Computed values

1. monoclinic Co1 Nb2 Ni1 Si4 (No. 6): HSE06 DOS within ~0.2 eV of EF 0.309 states/eV per atom
2. monoclinic Ge1 Pt1 V1 (No. 11): HSE06 DOS within ~0.2 eV of EF 0.333 states/eV per atom, modulus of rigidity (Hill average) 83.84 GPa, Hill-averaged Young's modulus 221.9 GPa, Poisson's ratio (Voigt–Reuss–Hill average) 0.323, polycrystalline longitudinal elastic wave velocity vl 5.103 km s⁻¹, polycrystalline shear wave velocity 2.608 km s⁻¹
3. L12 Fe3Pt (Pm-3m), +1% biaxial strain in the (111) plane: r²SCAN DOS within ~0.2 eV of EF 0.729 states/eV per atom, average Fermi velocity 3.518 10⁵ m/s, degree of spin polarisation around EF -69.80 %, maximum site-projected spin moment 3.041 μB, average in-plane normal stress (+ tensile, − compressive) -2.674 GPa; vs experiment: unstrained Fe3Pt (Pm-3m): ordered moment 2.7 μB (for Fe)
4. full-Heusler MnCo₂Ge, (001) plane strained biaxially by -1.5%: PBEsol+SOC DOS within ~0.2 eV of EF 0.321 states/eV per atom, maximum site-projected spin moment 2.979 μB, magnitude of the largest atomic orbital magnetic moment 0.027 μB; vs experiment: unstrained MnCo2Ge (Fm-3m): ordered moment 3.25 μB (for Mn, XMCD)
5. Ta3Sb4 (I4/mmm), on the lattice of Zr3Sb4: vdW-DF3-opt1 DOS within ~0.2 eV of EF 0.631 states/eV per atom
6. tetragonal Cu4 Si1 (No. 87), under uniaxial strain of +1% in the [110] direction: r²SCAN DOS within ~0.2 eV of EF 0.245 states/eV per atom
7. Nb2MnFeIr2Al2 (P-4m2), -0.75% biaxial strain in the (001) plane: HISS (remark: doubtful: the cells may be in different spin or electronic states, so their differences needn't come from the stated change) DOS within ~0.2 eV of EF 0.107 states/eV per atom, degree of spin polarisation around EF 98.87 %, maximum site-projected spin moment 1.833 μB
8. rhombohedral Cr1 La2 Mg1 O6 (No. 148): SCAN DOS within ~0.2 eV of EF 0.492 states/eV per atom, degree of spin polarisation around EF 100 %, maximum site-projected spin moment 2.018 μB
9. CrB3 (R-3m): LDA DOS within ~0.2 eV of EF 0.366 states/eV per atom
10. orthorhombic Ir1 Ni1 Sn8 (No. 21): LAK (remark: doubtful) DOS within ~0.2 eV of EF 0.314 states/eV per atom
11. La6Pt2Au (P-31m): PBEsol DOS within ~0.2 eV of EF 1.494 states/eV per atom
12. hexagonal Al1 Ru9 (No. 187), at the lattice parameters of Ru₉Co: PBEsol DOS within ~0.2 eV of EF 0.748 states/eV per atom
13. trigonal V1 W1 Zn1 (No. 156): rev-vdW-DF2 DOS within ~0.2 eV of EF 0.786 states/eV per atom, average Fermi velocity 2.992 10⁵ m/s
14. tetragonal Os1 Ta5 (No. 123): WC DOS within ~0.2 eV of EF 0.706 states/eV per atom
15. orthorhombic Co1 Ir5 Ta2 (No. 38), (001) plane strained biaxially by +1%: r2SCAN-L DOS within ~0.2 eV of EF 0.485 states/eV per atom
16. hexagonal Al2 Ga1 Ge1 La2 (No. 187): PBEsol DOS within ~0.2 eV of EF 0.436 states/eV per atom
17. tetragonal La1 Pb2 Pt2 (No. 129), at the lattice parameters of LaPt₂Ge₂: r²SCAN DOS within ~0.2 eV of EF 0.463 states/eV per atom
18. YCuZnIn2 (I4mm): r2SCAN+rVV10 DOS within ~0.2 eV of EF 0.385 states/eV per atom
19. orthorhombic Ga1 La1 Zn1 (No. 44): r²SCAN DOS within ~0.2 eV of EF 0.479 states/eV per atom
20. monoclinic C3 Hf2 Ru2 (No. 12), under uniaxial strain of +2.25% in the [001] direction: PBEsol DOS within ~0.2 eV of EF 0.528 states/eV per atom, strain energy per atom 5.307 meV atom⁻¹, uniaxial stress (tension positive) 6.283 GPa
21. trigonal C1 Ge1 (No. 156): r²SCAN DOS within ~0.2 eV of EF 0.182 states/eV per atom
22. monoclinic Co1 Ge2 Ir1 (No. 4), under uniaxial strain of +1.6% in the [001] direction: r²SCAN DOS within ~0.2 eV of EF 0.335 states/eV per atom, strain energy per atom 0.784 meV atom⁻¹, uniaxial stress (tension positive) 1.179 GPa
23. tetragonal Pd3 Si4 Y2 Zn1 (No. 115), (001) plane strained biaxially by -2%: PBEsol DOS within ~0.2 eV of EF 0.302 states/eV per atom, average in-plane normal stress (+ tensile, − compressive) -1.181 GPa
24. MnIrO4 (P2/m), +2% biaxial strain in the (100) plane, other dimensions held: r2SCAN+rVV10 (remark: doubtful) DOS within ~0.2 eV of EF 0.315 states/eV per atom, degree of spin polarisation around EF 84.10 %, maximum site-projected spin moment 2.916 μB, strain energy per atom 10.89 meV atom⁻¹, average in-plane normal stress (+ tensile, − compressive) 7.492 GPa